Within MACE-MPA-0 (machine-learned potential), Hf₂Zr₄TiNbO₁₆ [Imm2, #44] is found to have an isotropic shear modulus μ (Hill approximation) of 90.55 GPa, an E_Hill of 236.1 GPa, a highest phonon frequency at q = 0 for the cell used in the calculation of 709.2 cm⁻¹ and a mixing energy relative to HfZr₂TiO₈ and HfZr₂NbO₈ in the Cmm2 structure of -22.59 meV per atom.
NaMgVO₄ [Cmcm, #63] was studied in CHGNet 0.3.0 (machine-learned potential), where its isotropic shear modulus μ (Hill approximation) equals 33.51 GPa, its E_Hill equals 88.59 GPa, its highest phonon frequency at q = 0 for the cell used in the calculation equals 855.1 cm⁻¹, its ν_VRH equals 0.322, its longitudinal wave speed cL in a polycrystal equals 6.423 km s⁻¹ and its transverse wave speed cT in a polycrystalline solid equals 3.292 km s⁻¹.
Within EAM (force field), Mg₃Cu₅ [Amm2, #38] is found to have an isotropic shear modulus μ (Hill approximation) of 30.44 GPa and an E_Hill of 82.26 GPa.
ordered In₀.₆Al₀.₄P₀.₄As₀.₆ [Cm, #8] was studied in SevenNet-l3i5 (machine-learned potential), where its isotropic shear modulus μ (Hill approximation) equals 30.94 GPa, its E_Hill equals 78.94 GPa, its ν_VRH equals 0.276, its estimated Vickers hardness (empirical correlation) equals 4.673 GPa, its longitudinal wave speed cL in a polycrystal equals 4.769 km s⁻¹ and its transverse wave speed cT in a polycrystalline solid equals 2.655 km s⁻¹.
Within Stillinger-Weber (force field), Cd4ZnHg3Se8 [Cm] is found to have an isotropic shear modulus μ (Hill approximation) of 26.10 GPa, an E_Hill of 67.56 GPa, a highest phonon frequency at q = 0 for the cell used in the calculation of 292.9 cm⁻¹ and a mixing energy relative to CdHgSe₂ and CdZnSe₂ in the Pmn21 structure of 2.707 meV per atom.
cubic barium stannate [Pm3̄m, #221] was studied in r2SCAN meta-GGA, where its isotropic shear modulus μ (Hill approximation) equals 102.5 GPa, its E_Hill equals 252.9 GPa, its stiffness matrix element C11 equals 293.3 GPa, its stiffness matrix element C12 equals 90.45 GPa, its stiffness matrix element C44 equals 103.3 GPa and its ν_VRH equals 0.233. Experiment gives BaSnO3 (Pm-3m) a shear modulus of 99.9 GPa (cubic, ceramic), a Young's modulus of 244 GPa (powder, ultrasonic pulse-echo) and a Poisson's ratio of 0.22 (cubic, ceramic).
Within PET-OMat-S+D3(BJ) (machine-learned potential), spinel Y₂MgS₄ [Fd3̄m, #227] is found to have an isotropic shear modulus μ (Hill approximation) of 23.91 GPa, an E_Hill of 63.97 GPa, a stiffness matrix element C11 of 85.01 GPa, a stiffness matrix element C12 of 55.99 GPa, a stiffness matrix element C44 of 33.42 GPa and a ν_VRH of 0.338.
ordered Cd₀.₅Hg₀.₅Te [P4̄m2, #115] was studied in PBE+D3(BJ), where its isotropic shear modulus μ (Hill approximation) equals 12.40 GPa, its E_Hill equals 34.36 GPa, its mixing energy relative to HgTe and CdTe in the F4̄3m structure equals -0.885 meV per atom, its transverse wave speed cT in a polycrystalline solid equals 1.340 km s⁻¹ and its θD from the mean sound velocity equals 138.9 K.